Within mBEEF, a (010)-oriented slab of Co₅NiGa₆ (film thickness ~12 Å, {110}-oriented with respect to the parent cubic axes, Fe in place of the outermost Co) is found to have a density of states N(E) averaged over approximately EF ± 0.2 eV of 0.416 states/eV per atom, a spin polarization near the Fermi level of 1.47 % and a max. atomic spin moment ms of 2.504 Bohr magnetons.
Within PBEsol, a neutral Ir-site vacancy (next to 8 Al, 2 Co and 4 Ir) in IrRhCoAl₃ in Pmm2, no. 25 (48-atom host supercell) (remark: doubtful) is found to have a net μ_spin per cell of 0.000 Bohr magnetons.
A Mn dopant on a Ca site in Ca₂SnO₄ in Pbam, no. 55 (sublattice concentration 1/8) was studied in PBEsol+SOC, where its net μ_spin per cell equals 5 Bohr magnetons, its max. atomic spin moment ms equals 4.438 Bohr magnetons and its maximum absolute m_orb over all atomic sites equals 0.000 Bohr magnetons.
A (001) slab of MgPd₂As in Cmcm, no. 63 (3.6 Å slab) was studied in r2SCAN, where its computed band gap equals 0.0 eV.
Ta2Pt4Ni3 in C2/m was studied in HISS, where its computed band gap equals 0.0 eV.
Hf₇TiSn₄ in C2/m, no. 12 was studied in PET-OMAD-S (machine-learned potential), where its atomic volume equals 21 Å³/atom.
Within rVV10, a two-dimensional structure of Sn₄SSe₇ in Cm, no. 8 (1 layer thick) is found to have a cleavage energy Ecl of 0.4 J/m².
Within r2SCAN, a Mo dopant on a Cr site in tetragonal Cr₂B (sublattice concentration 1/16) is found to have an a of 5.141 angstrom, a c-axis lattice parameter of 4.285 angstrom, an average distance from the dopant site to its 15 nearest neighbors of 2.564 angstrom and a per-atom volume change ΔV/V0 of 2.211 %.
Within PBEsol, a (110) slab of Heusler ZrNi₂Ga (6.4 Å slab) (remark: doubtful) is found to have a density of states N(E) averaged over approximately EF ± 0.2 eV of 0.547 states/eV per atom.
Within PET-OMat-S (machine-learned potential), Ru₂Rh₂Co₃ in R3m, no. 160 is found to have a Voigt–Reuss–Hill shear modulus of 121.6 GPa, a Young's modulus E in the Hill approximation of 302.8 GPa, a C11 of 406.0 GPa, a C12 of 121.9 GPa, a C13 of 83.33 GPa and a C33 of 397.3 GPa.
Within PBEsol, CoPd₃Zr₂Si₄ in C222, no. 21 is found to have an E_form of -0.9 eV per atom.
A (010) slab of CuHg₂InSe₄ in Cm, no. 8 (8.4 Å slab) was studied in PBEsol, where its surface energy γ equals 0.2 J/m².
Within HSE03, a two-dimensional structure of InGaSe₃ in C2/m, no. 12 (number of layers: 2) is found to have a computed band gap of 1.6 eV.
Within r²SCAN+D3(BJ)-ATM, a (110) slab of CsCl-type ScZn (11.7 Å slab) is found to have a surface energy γ of 1.6 J/m².
Within TM, a (100) slab of Mg₂ZnS₂Se in Cmc2₁, no. 36 (6.0 Å slab) is found to have an ionization potential (IP) of 5.8 eV.
Cs₂ThI₂Br₄ in I4/mmm, no. 139 was studied in PBEsol, where its effective mass of electrons equals 1.19 m_e.
Within optB88-vdW, Ti2W5C3N4 in P3m1 is found to have a density of states N(E) averaged over approximately EF ± 0.4 eV of 0.381 states/eV per atom.
Within r²SCAN+rVV10, neutral O at an interstitial site in Sc₂GeTe in R3̄m, no. 166 (28-atom host supercell) is found to have a density of states N(E) averaged over approximately EF ± 0.4 eV of 0.178 states/eV per atom.
Within rev-vdW-DF2, a (100) slab of Ag₂SnSTe₂ in Cmc2₁, no. 36 (13.2 Å slab) (remark: doubtful: it includes the strain energy of another functional's geometry) is found to have a surface energy γ of 0.2 J/m².
Within vdW-DF-C09, a two-dimensional structure of Ge₂AlTaO₆ in R3, no. 146 (1 layer thick) is found to have an ionization potential (IP) of 5.9 eV.
Within LDA, IrAsTe in Pmn2₁, no. 31 (remark: doubtful: it includes the strain energy of another functional's geometry) is found to have an E_form of -0.4 eV per atom.
Within rVV10, WMoSeTe₃ in Pmn2₁, no. 31 is found to have a wavenumber of the lowest-lying optical phonon at the Brillouin zone centre (negative if imaginary) of 21.12 cm-1.
A S dopant on an O site (next to 2 Ir) in Ca₂Ir₂O₇ in I4₁/amd, no. 141 (sublattice concentration 1/28) was studied in HSE12 (remark: doubtful: the cell isn't fully relaxed), where its density of states N(E) averaged over approximately EF ± 0.4 eV equals 0.139 states/eV per atom.
Be₆NiO₈ in Fm3̄m, no. 225 was studied in r2SCAN, where its atomic volume equals 7 Å³/atom.
epsilon-Ti2N in P42/mnm was studied in BLYP (remark: doubtful: it includes the strain energy of another functional's geometry), where its E_form equals -1.4 eV per atom. In experiments on it, the formation enthalpy is -397.4 kJ/mol (handbook value quoted as experimental).
The (100) surface of HoVO4 in I41/amd (3.6 Å film) was studied in r2SCAN, where its ionization potential (IP) equals 7.3 eV.
Within PBEsol, a (110) slab of XA-type Fe₂CoSi (7.8 Å slab) is found to have a work function Φ of 4.9 eV.
Within MS0, Be substituting for Si (site 1 of 2) in SiO2 in P-1 (1 in 12) is found to have a net μ_spin per cell of 2 Bohr magnetons and a max. atomic spin moment ms of 0.406 Bohr magnetons.
Within EAM (force field), Pt₄CuAg in I4̄m2, no. 119 is found to have a mixing enthalpy with respect to Fd3̄m Pt₂Ag and Fd3̄m Pt₂Cu of 6.757 meV/atom.
Within HSE06@PBE, a (100) slab of Ge₄Si in C2/m, no. 12 (hydrogen-terminated film, 17.2 Å thick) is found to have an ionization potential (IP) of 4.7 eV.
Within r²SCAN-L, a Nb dopant on a Si site in Heusler MnCo₂Si (sublattice concentration 1/8) is found to have a density of states N(E) averaged over approximately EF ± 0.4 eV of 0.313 states/eV per atom, a spin polarization near the Fermi level of 94.04 %, a net μ_spin per cell of 41 Bohr magnetons and a max. atomic spin moment ms of 3.190 Bohr magnetons.
Within PET-OMat-S (machine-learned potential), MgNi₂In in P6₃/mmc, no. 194 is found to have a Voigt–Reuss–Hill shear modulus of 41.39 GPa, a Young's modulus E in the Hill approximation of 109.2 GPa, a C11 of 157.8 GPa, a C12 of 72.27 GPa, a C13 of 59.81 GPa and a C33 of 214.7 GPa.